| compound | symmetry | system | functional | volume [A^3/atom] | lab value |
|---|---|---|---|---|---|
| C$_{28}$H$_{12}$F$_{4}$N$_{4}$O$_{2}$S$_{2}$ | P$\bar{1}$, no. 2 | under an applied pressure of 3 GPa | PET-OMat-S+D3(BJ) (machine-learned potential) | 9.7 | C28H12F4N4O2S2 (P-1) at ambient pressure: volume 11.58 Å³/atom (298 K, diffraction) |
| Pd3NiSn2Sb6 | R-3 | +1% biaxial strain in the (10-10) plane | PET-MAD-S 1.6 (machine-learned potential) | 22.8 | - |
| ScTaZn$_{4}$ | P6$_{3}$mc, no. 186 | - | r²SCAN | 15.5 | - |
| C$_{5}$FeO$_{5}$ | C2/c, no. 15 | under an applied pressure of 1 GPa | r2SCAN+rVV10 | 13.8 | C5FeO5 (C2/c) at ambient pressure: volume 16.01 Å³/atom (diffraction) |
| zinc-blende GaSb | F-43m | - | GGA-PBEsol | 28.5 | - |
| HgCr2O4 | I41/amd | -2% biaxial strain in the (100) plane | PET-OMat-S (machine-learned potential) | 12.1 | unstrained HgCr2O4 (Fd-3m): volume 11.53 Å³/atom (293 K, diffraction) |
| MoRu$_{2}$Al$_{6}$ | Fmmm, no. 69 | - | PET-OMat-S (machine-learned potential) | 14.5 | - |
| Co$_{2}$B | I4/mcm, no. 140 | ε_[110] = +0.5%, uniaxial | PET-OMat-S (machine-learned potential) | 8.7 | unstrained Co2B (I4/mcm): volume 8.85 Å³/atom (diffraction) |
| Zr$_{3}$B$_{2}$ | P4/mbm, no. 127 | - | r²SCAN | 15.2 | - |
| TaVCo$_{2}$ | P2$_{1}$/m, no. 11 | under an applied pressure of 4 GPa | PET-MAD-S 1.6 (machine-learned potential) | 12.7 | - |
| Co2In3 | P-3m1 | - | PET-OMat-S (machine-learned potential) | 17.9 | - |
| C$_{5}$H$_{8}$Te$_{3}$ | C2/c, no. 15 | under an applied pressure of 2 GPa | rVV10 | 13.1 | - |